Simulation summary

Measurements on As2 Mg1 Si1 (I-42d) find a band gap of 1.83 eV. We ran r²SCANh on As2 Mg1 Si1 (Pna2_1) and found that its theoretical band gap is 2.23 eV.
We ran r2SCAN on Mn1 P5 Si3 (P1) and found that its bulk modulus is 120 GPa.
We ran r²SCAN+U on CsMn2FeO6 (C2/m) and found that its formation energy is -1.89 eV/atom.
As measured, TaON (P21/c) has a smallest direct gap of 2.67 eV (powder, optical). We ran HSE06 on beta-TaON (P2_1/c) and found that its theoretical least direct gap is 3.37 eV.
When Zn3BeTe4 (P-43m) (temperature: 300) is calculated with Boltzmann equation in PET-MAD, on a structure that the potential relaxed and DFT didn't, the share of the lattice thermal conductivity that is tunnelling between modes at 300 K by the Boltzmann equation in a learned potential is 0.94 %, the share of the heat-carrying phonons' scattering that is by four-phonon collisions at 300 K by the Boltzmann equation in a learned potential is 17.1 %, the free path beyond which half of the heat is carried at 300 K by the Boltzmann equation in a learned potential is 453.1 nm, the lattice thermal conductivity along a at 300 K by the Boltzmann equation in a learned potential is 19.80 W/(m K), the lattice thermal conductivity along b at 300 K by the Boltzmann equation in a learned potential is 19.80 W/(m K) and the lattice thermal conductivity along c at 300 K by the Boltzmann equation in a learned potential is 19.80 W/(m K).
We ran r²SCAN+U on Cs3 Cu1 O2 (P4_12_12) and found that its theoretical band gap is 2.27 eV.
We ran r2SCAN on Zn2Sn3O8 (C2/m) and found that its formation energy is -1.71 eV/atom.
We ran r2SCAN on Sr5Ti8Sn3O24 (Pmm2) and found that its bulk modulus is 69 GPa.
We ran r2SCAN on Cs2Au5In8 (R-3m) and found that its bulk modulus is 35 GPa.
We ran HSE06 on Cu1 In1 Mg1 Te3 (Cm) and found that its theoretical band gap is 1.42 eV.
We ran HSEsol on Cu1 Mg3 Rb1 Te4 (Pm) and found that its electronic permittivity is 4.44, its lowest optical vibration at Γ is 36 cm⁻¹ and its highest vibration at Γ, with the longitudinal shift is 310 cm⁻¹.
When Po2 Te1 (P-3m1) is calculated with r2SCAN, the formation energy is 0.01 eV/atom.
When N4 Si1 Sn1 Zn2 (Pmn2_1) is calculated with r2SCAN, the density is 5.90 g/cm³ and the cohesive energy is 4.26 eV/atom.
We ran G0W0@r²SCAN, with spin-orbit coupling where it matters, at 300 K on As1 Cd1 Sb1 Zn1 (P2_12_12_1) (start: r²SCAN, carriers: holes) and found that its density-of-states mass of the holes by G0W0 is 0.25 mₑ.
When Fe3Pt (Pm-3m) is measured, the saturation moment per atom is 2.2 μB (Cu3Au (L1_2) type, ordered, extrapolated to 0 K, magnetization). We ran r2SCAN on L12 Fe3Pt (Pm-3m) and found that its magnetic moment is 2.34 μB/atom.
We ran r²SCAN with the gap of HSE06, with independent particles on Mg2 N2 Zn1 (Ibca) and found that its film's extinction coefficient k at 193 nm is 1.41 and its film's refractive index n at 193 nm is 2.35.